compound & space group & case & functional & remark & result & experiment \\
\hline
hexagonal Mn2Au & P6222, hexagonal & - & r2SCAN & - & formation energy from the elements -0.3 eV atom⁻¹ & - \\
tetragonal K3CoF6 & I4/m, tetragonal & - & r²SCAN+U & the magnetic order is undecided & magnetization M 0.0 μ_B/atom & - \\
monoclinic Pb3(CO3)2F2 & C2, monoclinic & - & HSE06 & - & calculated minimum vertical gap between the valence and conduction bands 5.28 eV & - \\
cubic Ba2AcBiO6 & Fm-3m, cubic & - & HSE06 & - & calculated energy band gap 3.6 eV & - \\
cubic LiMnPd2 & Fm-3m, cubic & - & r2SCAN & - & maximum magnetic moment on an individual atom 4.12 Bohr magnetons; magnetisation μ_0M 0.96 T; abs((N_↑ − N_↓)/(N_↑ + N_↓)) at E_F 5 %; energy by which FM order is favored over the best competing order 4 meV per magnetic atom & - \\
tetragonal MnRuP & P4/nmm, tetragonal & - & r²SCAN+rVV10 & - & formation energy from the elements -0.6 eV atom⁻¹ & - \\
orthorhombic Au2ThCl6 & Ibam, orthorhombic & - & r²SCAN+rVV10 & - & magnetization M 0.0 μ_B/atom & - \\
Am2Mo3Si4 & P21/c & - & the Hubbard-I limit (on PBEsol, with multiplets scaled as the lanthanides' are) & - & f-ion valence in the Hubbard-I approximation 3; Hubbard-I charge-transfer energy Δ_CT (filled bands → f shell) 2.2 eV & - \\
rhombohedral NiCoAc2O6 & R-3, rhombohedral & - & r²SCAN+U & - & formation energy from the elements -2.5 eV atom⁻¹ & - \\
K2NbSbO6 & Fm-3m & - & PBE & - & magnetization M 0.0 μ_B/atom & - \\
triclinic H4P2O2 & P1, triclinic & - & r²SCAN+D4 & - & magnetization M 0.0 μ_B/atom & - \\
tetragonal CuVOF5 & P4, tetragonal & - & r²SCAN+U+rVV10 & - & volume 13 Å3/atom & - \\
corundum-type V2O3 & R-3c, rhombohedral & - & r2SCAN & - & modulus of rigidity 91 GPa; Young modulus 236 GPa & shear modulus = 81.2 GPa (α-Al2O3 type (trigonal), single crystal, 298 K, Hill average, ultrasonic pulse) \\
rhombohedral La2CI2 & R-3m, rhombohedral & - & HSE06 & - & calculated energy band gap 1.0 eV & - \\
cubic Li2MgSn & F-43m, cubic & - & HSE06 & - & calculated minimum vertical gap between the valence and conduction bands 2.06 eV & - \\
orthorhombic Mg6Sn2Si & Immm, orthorhombic & - & r2SCAN & - & volumetric mass density 3.14 g/cm³; signed distance to the hull of all other phases (positive above) 11 meV per atom; cohesive energy of the solid 2.61 eV atom⁻¹ & - \\
orthorhombic Lu7Pt2S2 & Imm2, orthorhombic & - & PBE & - & formation energy from the elements -1.2 eV atom⁻¹ & - \\
rutile NbO2 & - & compare: structure & RPBE & - & RPBE band gap 0.00 eV & NbO2 (I41/a): band gap = 0.88 eV \\
Li2RhCdIn & R-3m & - & PBEsol, quasi-harmonic to first order & - & average linear thermal expansion coefficient at 300 K (PBEsol) 17.7 10⁻⁶/K; mode-averaged Grüneisen parameter at 300 K calculated with the PBEsol functional 1.52; coefficient of linear thermal expansion parallel to the a axis at 300 K calculated with PBEsol 15.6 10⁻⁶/K; PBEsol linear thermal expansion coefficient along the b axis at 300 K 15.6 10⁻⁶/K; PBEsol linear thermal expansion coefficient along the c axis at 300 K 21.7 10⁻⁶/K & - \\
monoclinic Rb4V2O7 & C2/m, monoclinic & - & r²SCAN+rVV10 & - & formation energy from the elements -2.5 eV atom⁻¹ & - \\
Cs2AgCl4 & P4/mmm & - & HSE06 & - & calculated minimum vertical gap between the valence and conduction bands 1.73 eV & - \\
cubic Mn8Co3Ni3Pt2 & Pm-3m, cubic & - & r2SCAN & - & volumetric mass density 9.50 g/cm³; cohesive energy of the solid 4.44 eV atom⁻¹; N(E_F) 0.168 per eV per atom & - \\
hexagonal Sc2Ir3Ge & P63/mmc, hexagonal & - & r2SCAN & - & magnetization M 0.0 μ_B/atom & - \\
KBiSe2 & R-3m & - & r²SCAN+rVV10 & - & volume 30 Å3/atom & volume = 30.22 Å³/atom (298 K, diffraction) \\